Sc2TlInSe4 (No. 10) by PET-MAD-S 1.6 (machine-learned potential) => bulk modulus 44 GPa
PbMnWO6 (No. 149), ++−− spin pattern by LDA+U => maximum atom-resolved spin moment 2.665 μ_B, E − E(FM start) 0.560 meV per Mn atom
Mg4PdRh (Cmmm) by vdW-DF3-opt2 => density of states within about 0.2 eV of the Fermi energy 0.412 states/eV per atom
MnCN2 (P-6m2) by HSEsol => calculated bandgap 2.51 eV [measured: MnCN2 (R-3m): band gap = 3.4 eV (powder, 295 K, N K-edge X-ray emission and absorption)]
C12H4P2Se2 (P-1) by r2SCAN+rVV10 => average volume per atom 14.3 Å³/atom
CuAg4Zn4 (No. 139) by MACE-MPA-0 (machine-learned potential) => bulk modulus 86 GPa
WTaSe4 (No. 35) by rev-vdW-DF2 => average volume per atom 21.5 Å³/atom
ordered CdHf0.5Ti0.5O3 (No. 146), -3% [0001] uniaxial strain by r2SCAN => strain energy Es 5.703 meV/atom, uniaxial tensile stress (negative in compression) -4.639 GPa
AlCrRh4Ga2 (No. 123), 6 GPa by HSE06 => net spin moment 0.00 μB per atom
Sn3S4Te2 (No. 156), +1% biaxial strain parallel to (0001) by r2SCAN+D3(BJ) => density of states within about 0.2 eV of the Fermi energy 0.207 states/eV per atom, strain energy Es 1.615 meV/atom, mean in-plane stress σ∥ (positive = tensile) 1.090 GPa
CsCl-type SrO, 10 GPa by TASK => CBM effective mass 0.50 m_e [measured: SrO (Fm-3m) at ambient pressure: electron mass = 0.77 m_e (polaron, Hall mobility)]
ZrRuSi (No. 189), +4.5% uniaxial deformation along [11-20], cell otherwise fixed by PBEsol => RI at 193 nm 2.057, k (193 nm) 2.128